Calculated properties

Crystal	Symmetry	Theory	Result	experiment
AgVO₅Te	Pbcm, #57	r2SCAN+U	formation energy -1.51 eV atom⁻¹	-
(101)-oriented Bi₂O₆S surface	C2/c, #15	r²SCAN	specific surface energy 0.47 J m-2	-
Ba₂HOI	Cmme, #67	the RPA on formation and cohesion (on r2SCAN's orbitals)	cohesive energy E_coh from ACFDT-RPA 3.94 eV atom⁻¹; formation energy E_f at the RPA level -2.03 eV atom⁻¹	-
gray arsenic	R3̄m, #166	rev-vdW-DF2	atomic volume 22.2 Å3/atom	volume 21.33 Å³/atom (78 K, diffraction)
SnBeAg₂Te₄	I4̄2m, #121	r²SCAN	modulus of rigidity 17 GPa; E-modulus 45 GPa	-
Pt₃Se₄	R3̄m, #166	HSE06	calculated band gap 0.00 eV	-
VCrMgO₄	Imma, #74	r2SCAN+U	formation energy -2.65 eV atom⁻¹	-
alpha-ThSi2-type lanthanum digermanide	-	r²SCAN	modulus of rigidity 17 GPa; E-modulus 47 GPa	-